First-principles data

ZnHfO3 (R3c), keeping the ZnTiO3 lattice by HSE06 → calculated band gap 6.1 eV
Sr2In2Si2PN5 (P1) by PBEsol → calculated smallest direct gap 1.583 eV
ZrPt6Al (P4/mmm) by PBEsol → elastic constant C33 351.6 GPa, elastic constant C44 124.5 GPa, Poisson's ratio (Hill average) 0.323, longitudinal speed of sound in a polycrystal 4.678 km/s, transverse speed of sound in a polycrystal 2.391 km/s, elastic Debye temperature 321.5 K
Sc2AlN3 (Immm), -1.5% uniaxial strain along [001], other dimensions held by PBEsol → calculated smallest direct gap 1.507 eV
Sr4Ir4AlSnSi2 (I4mm) by HSE06 → longitudinal speed of sound in a polycrystal 3.279 km/s, transverse speed of sound in a polycrystal 2.063 km/s, elastic Debye temperature 233.9 K
SrMg2O3 (Immm) by r2SCAN → bulk modulus 125 GPa
Ru4NiPd3P4 (P-43m) by BEEF-vdW → bulk modulus 200 GPa
Ag2SnSe2Te (Cmc21) by HSE06 → calculated band gap 0.8 eV
GaIn3As4 (P-3m1), [1-100]–[0001] shear strain: +4.5% by PBEsol → lowest optical phonon at the zone centre (negative if imaginary) 39.34 cm⁻¹
InAl2P3 (I-4m2), keeping the InAl2As3 lattice by HSE06 → calculated smallest direct gap 2.221 eV
TiIr (Cmmm), +1.5% biaxial strain parallel to (001), zero out-of-plane strain by PBEsol → lowest optical phonon at the zone centre (negative if imaginary) 95.23 cm⁻¹
MgMnNi4Au2N2 (I4/mmm), -3% biaxial strain parallel to (100), zero out-of-plane strain by HSE03 (remark: not the ground state; doubtful) → energy relative to the unstrained cell 27.16 meV/atom, mean in-plane stress, positive in tension -13.01 GPa
TiPd2Sb (P4/mmm) by BLYP → density of states within about 0.2 eV of the Fermi level 0.774 states/eV per atom, mean Fermi velocity 2.770 10⁵ m/s
PbSi5 (C2/m) by optB88-vdW → volume 23 Å³ per atom
ScCuOS (P4/nmm) by PET-OMat-S (machine-learned potential) (remark: without LO-TO splitting) → highest zone-center phonon frequency 560 cm⁻¹
AgInAl3 (I4mm) by PBEsol → volume 19 Å³ per atom
Cs2H2SeS (Pm) by PBEsol → mean electronic relative permittivity 3.086, long-wavelength refractive index (mean over directions) 1.757
Ag10CoNi (I4/mmm) by PET-OMat-S (machine-learned potential) → elastic constant C44 41.58 GPa, Poisson's ratio (Hill average) 0.368, longitudinal speed of sound in a polycrystal 3.650 km/s, transverse speed of sound in a polycrystal 1.669 km/s, elastic Debye temperature 219.3 K
Cd3BeSe4 (R3m) by HSE12s → calculated band gap 1.9 eV
MgCuTe2 (Amm2) by PBEsol → formation energy -0.3 eV per atom
ScCuPb (F-43m), on the lattice of ScAuPb by LDA → lowest optical phonon at the zone centre (negative if imaginary) 132.4 cm⁻¹
rhombohedral Ba2BiTaO6, ε_biax = +2% in the (10-10) plane by HISS (remark: doubtful: the cells may differ in a second way, such as a distortion that only some of them made, so their differences needn't come from the stated change) → calculated smallest direct gap 4.011 eV [experiment: Ba2BiTaO6 (R-3): band gap = 3.2 eV (film, 40 nm, optical absorption)]
Cs2GeP2 (Ibam) by r²SCAN+SOC → volume 35 Å³ per atom
RuAl3 (Cmcm) by BLYP → volume 16 Å³ per atom
TiCo2ZnGe2 (P-3m1) by MACE-MPA-0 (machine-learned potential) → volume 13 Å³ per atom
InAl2N3 (P-3m1), at 9 GPa by r2SCAN → volume 9 Å³ per atom
TiIr2In (I4/mmm) by r2SCAN → density of states within about 0.2 eV of the Fermi level 0.266 states/eV per atom, mean Fermi velocity 7.375 10⁵ m/s, Drude plasma energy (along c) 8.035 eV, resistivity times mean free path, ρλ (along c) 5.910 10⁻¹⁶ Ω m²
AgZn2GaSe4 (I-42m), -2.4% axial strain in the [110] direction by PBEsol → energy relative to the unstrained cell 2.901 meV/atom, uniaxial stress, positive in tension -1.657 GPa
Sc2Zr2BiSb (I4mm) by r2SCAN → lowest optical phonon at the zone centre (negative if imaginary) 74.25 cm⁻¹
MoPt8 (I4/mmm) by GFN1-xTB (tight binding) → shear modulus (Hill average) 16.20 GPa, Young's modulus (Hill average) 47.11 GPa, elastic constant C11 192.2 GPa, elastic constant C12 159.6 GPa, elastic constant C13 162.1 GPa, elastic constant C33 186.2 GPa
ThNF (R-3m), +1.5% biaxial strain in the (0001) plane by HSE06 → lattice constant a 4.057 Å, lattice constant c 20.05 Å, density 9.241 g/cm³, mean distance to the nearest neighbour 2.422 Å, shortest distance from F to its first shell of neighbours 2.620 Å, longest distance from F to its first shell of neighbours 2.918 Å [experiment: unstrained ThNF (R-3m): a = 4.009, c = 20.229 Å]
NaAgGa2S4 (I-4) by MACE-MPA-0+D3(BJ) (machine-learned potential) → lowest optical phonon at the zone centre (negative if imaginary) 51.27 cm⁻¹